DFT results

Crystal  Space group  System  Theory  Remark  Result  experimental value
monoclinic hafnium titanium tantalum silicide HfTiTa₂Si₈  P2, monoclinic  -  r2SCAN meta-GGA  -  a-axis lattice constant 4.855 Å; b 8.402 Å; lattice parameter c 4.956 Å; density ρ 7.651 g cm⁻³; mean NN distance 2.555 Å; β angle of the conventional unit cell 119.2 degrees  -
tetragonal sodium niobium tungsten oxide NaNbWO₆  P-42₁m, tetragonal  +1% (001) biaxial strain, out-of-plane dimension fixed  DFT (PBEsol)  -  mh* (harmonic average over directions) 4.207 m_e; E_strain 2.272 meV/atom; avg. in-plane stress (+ = tension) 3.188 GPa  -
monoclinic tungsten aluminum indium selenide W₂AlInSe₈  Cm, monoclinic  -  LAK  doubtful: it includes the strain energy of another functional's geometry  heat of formation -0.36 eV atom⁻¹  -
monoclinic MnGeO₄  C2/m, monoclinic  -  HSE06 hybrid DFT  doubtful  mh* (harmonic average over directions) 2.248 m_e  -
tetragonal copper cadmium aluminum telluride CuCd₂AlTe₄  I-42m, tetragonal  -  DFT (PBEsol)  -  me* 0.08 m_e  -
Mg2Ni10As3P  C2  -  HSE06 hybrid DFT  -  mean atomic volume 12.9 Å³/atom  -
tetragonal cerium cobalt nickel arsenide CeCoNiAs₂  P4/nmm, tetragonal  under uniaxial strain of -3.6% in the [110] direction  r2SCAN meta-GGA  -  computed band-gap energy 0.00 eV  -
hexagonal titanium indium carbide TiIn₃C₃  P6₃/mmc, hexagonal  -  HISS  doubtful: a missing or small moment may come from starting with too little spin, or none  computed band-gap energy 0.00 eV  -
monoclinic CaSF  C2/m, monoclinic  -  HSEsol+SOC  -  K0 53 GPa  -
orthorhombic Ba-Pd compound Ba₄Pd  Fdd2, orthorhombic  fixed Ba₄Ni cell  DFT (PBEsol)  -  average DOS within approximately ±0.2 eV of the Fermi level 0.878 states/eV per atom  -
monoclinic iron titanium silicide FeTi₂Si₂  C2/m, monoclinic  -  PET-OMat-S (machine-learned potential)  -  heat of formation -0.72 eV atom⁻¹  -
triclinic MgCdZnSe₂S  P1, triclinic  -  HSE06 hybrid DFT  -  a-axis lattice constant 5.822 Å; b 5.827 Å; lattice parameter c 9.257 Å; density ρ 4.368 g cm⁻³; mean NN distance 2.471 Å  -
orthorhombic aluminum gallium nitride AlGa₂N₃  Cmc2₁, orthorhombic  -  DFT-LDA  doubtful: it includes the strain energy of another functional's geometry  heat of formation -1.04 eV atom⁻¹  -
wurtzite zinc telluride  P6₃mc, hexagonal  under uniaxial strain of +2% in the [11-20] direction  DFT (PBEsol)  -  me* 0.09 m_e  unstrained ZnTe (phase not stated): electron mass = 0.122 m_e (3.5 K, cyclotron resonance)
tetragonal Hf-Mo-Ga compound Hf₄MoGa  P4/mcc, tetragonal  -  HSE06 hybrid DFT  -  mean atomic volume 20.1 Å³/atom  -
tetragonal Nb-Co-Al compound Nb₃Co₄Al  P4/mmm, tetragonal  -  MACE-MPA-0 (machine-learned potential)  -  K0 206 GPa  -
triclinic AlSb₂Se  P-1, triclinic  fixed InSb₂Se cell  HSE12s  -  computed band-gap energy 0.92 eV  -
orthorhombic Y-Ag compound YAg  Cmcm, orthorhombic  -  PET-OMat-S (machine-learned potential)  -  heat of formation -0.33 eV atom⁻¹  YAg (Pm-3m): formation enthalpy = -53.6 kJ/mol
β-indium monoselenide  -  biaxially strained by -1% in the (0001) plane  rev-vdW-DF2  -  computed band-gap energy 0.40 eV  unstrained InSe (P63/mmc): band gap = 1.27 eV (300 K, optical absorption)
rock-salt yttrium monoselenide  -  under uniaxial strain of -1.6% in the [001] direction  HSE06 hybrid DFT  -  computed band-gap energy 0.00 eV  unstrained YSe (Fm-3m): band gap = 0 eV (a metal, no gap)
rhombohedral Ge₂SiC  R-3m, rhombohedral  -  r²SCAN+rVV10  -  average DOS within approximately ±0.2 eV of the Fermi level 0.188 states/eV per atom  -
cubic Mo-Cr-Mn compound Mo₂CrMn  Fm-3m, cubic  -  SCAN  -  heat of formation 0.17 eV atom⁻¹  -
Mn2Co3Ge  P63/mmc  -  HISS  -  average DOS within approximately ±0.4 eV of the Fermi level 0.241 states/eV per atom; spin polarisation in the vicinity of the Fermi level -8.86 %; maximum spin magnetic moment on a single atom 4.142 μB  -
tetragonal NaAlSiO₄  I-4, tetragonal  ordered I-4 structure with 33% unlike-atom pairs  HSE06 hybrid DFT  -  density ρ 2.461 g cm⁻³; mean NN distance 1.749 Å; a-axis lattice constant 5.060 Å; lattice parameter c 22.46 Å  NaAlSiO4 (carnegieite (triclinic)): density = 2.51 g/cm³